At the MACE-MPA-0 (machine-learned potential) level, Sr4O2TeSe in Amm2 shows an atomic volume of 27 A^3/atom.
At the HSE06 level, Ba2SrZr2HfO9 in P-3m1 shows an atomic volume of 14 A^3/atom.
At the PBEsol level, Zr5Pt3 in P-4m2 shows an atomic volume of 19 A^3/atom.
According to PBEsol, Y4Li2InGa in R-3m has an atomic volume of 24 A^3/atom.
At the r2SCAN level, Na2US3 in C2/m shows an atomic volume of 23 A^3/atom.
At the HSE06 level, PtFe5 in C2/m (nonmagnetic calculation) shows an atomic volume of 11 A^3/atom.
At the PBEsol level, AlAsSSe3 in P1 (-0.8% uniaxial strain parallel to [010]) shows an atomic volume of 25 A^3/atom.
According to SCAN+rVV10, SnTe in I41md has an atomic volume of 32 A^3/atom. Experimentally, SnTe (Fm-3m) has a volume of 31.45 Å³/atom (diffraction).
According to PBEsol, Pt3IrGe4 in C2/m has an atomic volume of 16 A^3/atom.
According to PBEsol, Au3Mg in I4/mmm has an atomic volume of 17 A^3/atom. In the lab, Au3Mg (Cmcm) shows a volume of 16.92 Å³/atom (diffraction).
According to PET-OMat-S (machine-learned potential), Hg3S2Te in Cm has an atomic volume of 30 A^3/atom.
According to r2SCAN, Sr2BiTaO6 in Fm-3m has an atomic volume of 15 A^3/atom.
At the vdW-DF2 level, C18H12ClN3O3 in P-1 shows an atomic volume of 10 A^3/atom. As measured, it has a volume of 10.51 Å³/atom (293 K, diffraction).
According to r2SCAN, Fe13Ir3 in P4/mmm has an atomic volume of 12 A^3/atom.
According to PET-OMat-S (machine-learned potential), Ta7V in Pmmm (under biaxial strain of -1.6% in the (100) plane) has an atomic volume of 18 A^3/atom.
According to PET-OMat-S+D3(BJ) (machine-learned potential), LuSeCl in Pmmn has an atomic volume of 27 A^3/atom.
At the LDA level, Sc5Ag4Al in P4/mmm (+0.75% biaxial strain in the (100) plane) shows an atomic volume of 19 A^3/atom.
At the LDA level, Fe7Sn in I4/mmm shows an atomic volume of 11 A^3/atom.
According to rev-vdW-DF2, GeS in Imma (at 1.5 GPa) has an atomic volume of 25 A^3/atom. Measurements on GeS (Pnma) at ambient pressure find a volume of 20.54 Å³/atom (diffraction).
According to HSE06, CaMg5Se6 in C2/m (under biaxial strain of -0.8% in the (100) plane) has an atomic volume of 21 A^3/atom.
At the PBEsol level, SrRh2SiGe in P4/nmm shows an atomic volume of 18 A^3/atom.
According to r2SCAN, Pt3NiZn in Cmcm (FM state) has an atomic volume of 14 A^3/atom.
At the r2SCAN level, X2-Sc2SiO5 (under biaxial strain of +1.5% in the (001) plane) shows an atomic volume of 12 A^3/atom.
At the PET-OMat-S (machine-learned potential) level, Sc6MoO12 in R-3 shows an atomic volume of 12 A^3/atom.